## Rb2MgICl3 (Immm)
PBEsol results
mean electronic relative permittivity: 2.785
long-wavelength refractive index (mean over directions): 1.669

## La4Te2Se2HF3 (Cm, No. 8)
PBEsol results
remark: doubtful
mean electronic relative permittivity: 7.939
long-wavelength refractive index (mean over directions): 2.818

## Al2GeSe (I-42d, No. 122)
PBEsol results
remark: doubtful
mean electronic relative permittivity: 11.03
long-wavelength refractive index (mean over directions): 3.321

## In3AuO6 (P-1, No. 2)
PBEsol results
mean electronic relative permittivity: 6.155
long-wavelength refractive index (mean over directions): 2.481

## LiTaIrAl (F-43m, No. 216), +4.5% biaxial strain in the (001) plane
r2SCAN results
remark: doubtful
mean electronic relative permittivity: 19.66
long-wavelength refractive index (mean over directions): 4.434

## Ba2SrH3O3Br3 (R3, No. 146)
r2SCAN results
mean electronic relative permittivity: 3.029
long-wavelength refractive index (mean over directions): 1.740
birefringence (extraordinary less ordinary index): -0.044

## NaInS2 (P3m1)
PBEsol results
mean electronic relative permittivity: 5.520
long-wavelength refractive index (mean over directions): 2.349

## zinc blende beryllium selenide, +0.5% biaxial strain in the (001) plane
LDA results
mean electronic relative permittivity: 6.108
long-wavelength refractive index (mean over directions): 2.471
birefringence (extraordinary less ordinary index): -0.008
measured: unstrained BeSe (F-43m): electronic permittivity = 6.1

## SrCd3In6O12Te (R3m, No. 160)
PBEsol results
remark: doubtful
mean electronic relative permittivity: 4.641
long-wavelength refractive index (mean over directions): 2.154

## Ca2AuN (R-3m, No. 166)
EV93 results
remark: doubtful
mean electronic relative permittivity: 11.21
long-wavelength refractive index (mean over directions): 3.348

## Na2AlGaSe4 (I-4, No. 82)
r2SCAN results
mean electronic relative permittivity: 4.646
long-wavelength refractive index (mean over directions): 2.155
birefringence (extraordinary less ordinary index): 0.007

## BaCdOPo (P63mc), +1.5% biaxial strain in the (10-10) plane
r2SCAN results
remark: doubtful
mean electronic relative permittivity: 6.436
long-wavelength refractive index (mean over directions): 2.537

## Cs2KNaOI2 (Immm, No. 71), +2.4% biaxial strain in the (001) plane, other dimensions held
N12 results
mean electronic relative permittivity: 3.028
long-wavelength refractive index (mean over directions): 1.740

## AgLi4NBr2 (R-3m, No. 166)
PBEsol results
remark: doubtful
mean electronic relative permittivity: 5.413
long-wavelength refractive index (mean over directions): 2.326

## Na2CdSSe (Cm)
r2SCAN results
mean electronic relative permittivity: 4.917
long-wavelength refractive index (mean over directions): 2.217

## RaSrBr4 (R-3m)
PBEsol results
mean electronic relative permittivity: 3.388
long-wavelength refractive index (mean over directions): 1.841
birefringence (extraordinary less ordinary index): 0.000

## CaHP (Pnma, No. 62)
r2SCAN+D4 results
remark: doubtful
mean electronic relative permittivity: 6.615
long-wavelength refractive index (mean over directions): 2.572

## ScSnIO6 (P312, No. 149), +2.4% biaxial strain in the (0001) plane, other dimensions held
PBEsol results
remark: doubtful
mean electronic relative permittivity: 5.684
long-wavelength refractive index (mean over directions): 2.384

## BiSb3O6 (Pc, No. 7)
r2SCAN+D3(BJ) results
mean electronic relative permittivity: 4.882
long-wavelength refractive index (mean over directions): 2.209

## Sr2OPo (P4/nmm, No. 129), +4.5% shear strain between [001] and [110]
r2SCAN+D3(BJ) results
mean electronic relative permittivity: 5.287
long-wavelength refractive index (mean over directions): 2.299

## TlCuAgInCl6 (R3)
r2SCAN results
mean electronic relative permittivity: 3.503
long-wavelength refractive index (mean over directions): 1.872

## Rb2K2CdSb2 (R-3m)
PBEsol results
remark: doubtful
mean electronic relative permittivity: 5.605
mean lattice thermal conductivity at 300 K: 0.649 W/(m K)
lattice thermal conductivity across the c axis at 300 K: 0.692 W/(m K)
lattice thermal conductivity along the c axis at 300 K: 0.563 W/(m K)
mean lattice thermal conductivity at 300 K with a single isotope of each element: 0.650 W/(m K)
long-wavelength refractive index (mean over directions): 2.368

## tetragonal STO (I4/mcm, No. 140), +2% uniaxial strain along [100]
r2SCAN+D3(BJ) results
mean electronic relative permittivity: 5.662
long-wavelength refractive index (mean over directions): 2.380
measured: unstrained SrTiO3 (Pm-3m): electronic permittivity = 6.2 (square of refractive index), refractive index = 2.417 (at 580 nm)

## LiAgIn2Se3S (P1, No. 1)
PBEsol results
remark: doubtful
mean electronic relative permittivity: 7.463
long-wavelength refractive index (mean over directions): 2.732